DFT results

ThCr2Si2-type RbCo2Se2 (I4/mmm) / HSE03 / density of states within about 0.2 eV of the Fermi level 0.149 states/eV per atom / spin polarisation near the Fermi level -100 % / largest spin moment on one atom 2.330 μB; vs experiment: ordered moment = 0.59 μB (single crystal, for Co, SQUID-VSM magnetisation)
Co2AuCuSn4 (P-3m1), (10-10) surface, 10.5 Å film / r²SCAN+SOC / density of states within about 0.2 eV of the Fermi level 0.696 states/eV per atom
ScFe6Ge4 (R-3m), (0001) surface, 19.6 Å film / r2SCAN (remark: not the ground state) / density of states within about 0.2 eV of the Fermi level 0.483 states/eV per atom / spin polarisation near the Fermi level -6.90 % / largest spin moment on one atom 2.904 μB
MoReS3Se (P2/m), sheet, 4 layers / v2-sregTM / density of states within about 0.2 eV of the Fermi level 0.509 states/eV per atom